DFT results

Crystal & Space group & Case & Method & Remark & net magnetization [μB/atom] & experimental value \\
\hline
SnMnTl2Se4 & #121 & - & r²SCAN & - & 0.00 & - \\
Pt2Co3Fe & #10 & - & r²SCAN & - & 1.61 & - \\
NaCl-type CrC & - & -1.6% biaxial strain in the (110) plane & revTPSS & - & 0.79 & - \\
Co3Al2Ge & Cmmm & - & PBEsol & - & 0.22 & - \\
MnLiO2 & #13 & - & HLE16 & - & 0.00 & - \\
Cu3Cr & #225 & - & HSE06 & not the ground state & 1.04 & - \\
CoS & #194 & on the lattice of TaS & PBEsol & - & 0.69 & - \\
In2MnCr3 & #99 & - & PBEsol & doubtful & 0.15 & - \\
CrRbF6 & #148 & -1.2% biaxial strain in the (0001) plane & r²SCAN & - & 0.12 & - \\
AlMn2B2 MAB phase & #65 & +1% biaxial strain in the (001) plane & r²SCAN & - & 0.20 & - \\
CoRhCaP2 & #119 & +4.5% shear strain between [110] and [001] & r²SCAN & - & 0.25 & - \\
AuCrO2 & R-3m & on the lattice of AuNiO2 & PBEsol & - & 0.75 & - \\
CuNi & #38 & on the lattice of RhCu & HSE06 & - & 0.50 & - \\
Co4YMg & #216 & - & BEEF-vdW & - & 0.78 & - \\
Mn2SrBa2O8 & #166 & +1.5% biaxial strain in the (0001) plane, other dimensions held & HSE06 & - & 0.31 & - \\
D022-Mn3Ga & I4/mmm & - & PBEsol+SOC & - & 0.45 & saturation moment per atom = 0.25 μB (tetragonal D0_22, approximate value) \\
Mo3Ru3N4 & #99 & - & MS0 & - & 0.17 & - \\
Co4AlIn2Ge & Pmmm & - & r²SCAN & - & 0.34 & - \\
CuSeO3 & P-1 & at 2 GPa & HSE06+D3(BJ) & not the ground state & 0.20 & CuSeO3 (Pnma) at ambient pressure: saturation moment per atom = 0.16 μB (powder, SQUID magnetometry in 1 T) \\
PdCo3C & #221 & - & LDA & - & 0.61 & - \\
GaAl2Co2Si & #74 & - & LDA & - & 0.00 & - \\
ordered MnIn0.5Al0.5 & #123 & on the lattice of Mn2InGa & rev-vdW-DF2 & - & 1.21 & - \\
Ti2FeB6 & R-3m & - & PBEsol & - & 0.27 & - \\
RhVSb & #216 & at 2.5 GPa & TM & - & 0.33 & - \\
TiAu2Cu & P4/mmm & - & AM05 & - & 0.00 & - \\
MoAu8 & I4/mmm & - & rVV10 & - & 0.32 & - \\
hexagonal CoMnGe & #194 & +3% uniaxial strain along [11-20] & HSE06 & - & 1.61 & CoMnGe (hexagonal Ni2In-type, P63/mmc): saturation moment per atom = 0.9267 μB (literature measurement) \\
Ga3GdO6 & #146 & +2.4% uniaxial strain along [0001] & PBEsol & - & 0.70 & - \\
Co3FeS4 & #121 & - & r2SCAN+D3(BJ) & doubtful & 0.37 & - \\
TaRuFeZn & Imm2 & - & HSE06 & doubtful: it relaxed to a cell whose proportions differ from the given one's by over 8% & 0.34 & - \\
PdNiTcSe6 & #149 & - & r2SCAN+rVV10 & - & 0.27 & - \\
Sr2Cr3As2O2 & I-4m2 & - & r²SCAN & - & 0.36 & - \\